First-principles data

monoclinic C₁₈H₁₆O₄S₂ [P2₁/c], at 4 GPa; HSE06+D3; calculated min. direct gap 3.428 eV; orientationally averaged effective hole mass (harmonic average) 1.975 m_0
rhombohedral MgY₂HfO₆ [R3]; PBEsol; calculated bandgap 4.75 eV
orthorhombic MgCd₃O₄ [Pmmm], (001) biaxial strain, ε∥ = +3%, ε⊥ = 0; TPSS; N(E) within ~0.2 eV of EF 0.102 states/eV per atom
cubic WCu₇ [Fm3̄m]; HSE12s; N(E) within ~0.2 eV of EF 0.775 states/eV per atom
tetragonal FePt₂Ga [I4/mmm], [001] axis strained uniaxially by +2%; r2SCAN; N(E) within ~0.2 eV of EF 0.333 states/eV per atom; average Fermi velocity 6.588 10⁵ m/s; spin polarization near EF -32.01 %; largest on-site spin moment 3.133 μ_B
monoclinic dibarium silicate [P2₁/m], -2.4% isotropic strain within the (100) plane; HSE06; calculated min. direct gap 6.184 eV; E_strain 5.833 meV per atom; ⟨σ∥⟩ (tension positive) -2.112 GPa
rhombohedral LiBrF₆ [R3̄m]; PBEsol (remark: without LO-TO splitting); maximum zone-center phonon frequency (no LO-TO splitting) 567 cm-1
orthorhombic Sn₃SiC [Ima2], at 1 GPa; PET-OMat-S (machine-learned potential); V/N 20.8 Å³/atom
GaBP2 [P-4m2]; evGW0@r2SCAN; calculated min. direct gap 1.651 eV
C3H6S [P21/c], at 3 GPa; HISS; calculated min. direct gap 3.233 eV
MgZn3Se4 [C2/m]; PET-MAD-S 1.6 (machine-learned potential); ΔEf -0.76 eV/atom
orthorhombic Cr₂Ru₃Rh₃Hg₄ [Pmmm]; MACE-MPA-0 (machine-learned potential); V/N 16.0 Å³/atom
hexagonal iron monostannide [P6/mmm]; MACE-MPA-0 (machine-learned potential); V/N 17.9 Å³/atom; vs experimental value: volume 18.15 Å³/atom (diffraction)
layered LiCrO2 [R-3m]; PBEsol+U (remark: not the ground state); V/N 8.9 Å³/atom; vs experimental value: volume 8.76 Å³/atom (diffraction)
tetragonal HfNi₂Si₂ [I4/mmm], [110] axis strained uniaxially by +0.5%; PBEsol; N(E) within ~0.2 eV of EF 0.517 states/eV per atom; E_strain 0.170 meV per atom; uniaxial stress (+ tensile, − compressive) 0.967 GPa
orthorhombic Lu₂Al₃P₃S₃ [Pmm2]; AM05; calculated bandgap 1.57 eV
tetragonal LiCd₂AlSe₄ [I4̄]; LDA; orientationally averaged effective hole mass (harmonic average) 0.378 m_0
MgCdZn4Se6 [P3m1]; HLE17; orientationally averaged effective hole mass (harmonic average) 0.619 m_0
tetragonal LaAg₂Sn₂ [I4/mmm]; revTPSS; N(E) within ~0.2 eV of EF 0.268 states/eV per atom
cubic Tl₂LiAlH₆ [Fm3̄m]; LDA; bulk modulus B 43 GPa
tetragonal CHN; LDA; V/N 11.0 Å³/atom
monoclinic Hg₂SiGe₂ [Cm]; PET-OMAD-S (machine-learned potential); ΔEf 0.22 eV/atom
orthorhombic uranous-uranic oxide [Cmcm]; rVV10+U; net magnetic moment μ 0.18 μB per atom
Ga2Al2NSb3 [P3m1]; PET-OMat-S (machine-learned potential); lowest zone-center optical phonon frequency (negative if imaginary) -148.4 cm-1
monoclinic CaSr₄O₅ [C2/m]; PET-MAD-S 1.6 (machine-learned potential); bulk modulus B 92 GPa
hexagonal Cr₂In₂C [P6₃/mmc]; r2SCAN (remark: doubtful: it includes the strain energy of another functional's geometry); ΔEf 0.12 eV/atom
SrPtSn3 [I4mm]; PBEsol (remark: without LO-TO splitting); maximum zone-center phonon frequency (no LO-TO splitting) 187 cm-1
CaAuAs [P-6m2], +1.2% uniaxial strain along [1-100]; MS-PBEl; N(E) within ~0.2 eV of EF 0.255 states/eV per atom; average Fermi velocity 4.633 10⁵ m/s; E_strain 1.042 meV per atom; uniaxial stress (+ tensile, − compressive) 1.125 GPa
monoclinic CdHgS₂ [P2₁/m]; rev-vdW-DF2; me* 0.17 m_0
orthorhombic Cu₂CoI₄ [Fmm2]; r2SCAN (remark: doubtful: two programs disagree under PBEsol); extinction coefficient at 589 nm 0.559
Sn2NbPbO6 [P4mm]; MACE-MPA-0 (machine-learned potential); ΔEf -1.82 eV/atom
Fe2Cr3Se8 [R3m]; optB88-vdW; N(E) within ~0.4 eV of EF 0.648 states/eV per atom; spin polarization near EF 4.29 %; largest on-site spin moment 3.183 μ_B